Calculated properties

MoTe2 [P21/m]; rev-vdW-DF2; volume: 25 Å³/atom [lab value: MoTe2 (P63/mmc): volume 24.96 Å³/atom (diffraction)]
orthorhombic Li2CoCl4 [Cmmm, #65], +1.6% strain along [100], no Poisson relaxation; PBEsol; mean distance to the nearest neighbour: 2.437 Å
orthorhombic ordered W0.25Mo0.75S2 [Imm2, #44], +1% (010) biaxial strain; PBE+D3(BJ); hole mass (harmonic mean over directions): 0.642 m_e; energy relative to the unstrained cell: 2.816 meV/atom; mean in-plane stress, positive in tension: 2.776 GPa
monoclinic lanthanum borate, +2% strain along [001], no Poisson relaxation; HSE06; calculated band gap: 6.2 eV
YSb [P63/mmc]; r²SCAN; calculated band gap: 0.0 eV
orthorhombic niobium(V) oxide (Nb2O5) [Pbam, #55]; MACE-MPA-0 (machine-learned potential); energy relative to the Pmm2 structure: 20.21 meV/atom
orthorhombic Ti2TaNbB8 [Pmmm, #47]; PBEsol; longest distance from Nb to its first shell of neighbours: 2.428 Å
ordered In0.5Ga0.5Se, two-dimensional crystal; PBE0@PBE (remark: doubtful); ionization potential: 6.7 eV
CoPtCuNi [P4mm], on the lattice of CoPtPdNi; PBE; magnetic moment: 0.6 μB/atom
CaPbSe2 [R-3m]; WC; hole mass (harmonic mean over directions): 0.268 m_e
Cd6S5Se [P-4m2]; PBEsol; lowest optical phonon at the zone centre (negative if imaginary): 33.66 cm⁻¹
KRbInLiCl6 [F-43m]; r²SCAN; volume: 26 Å³/atom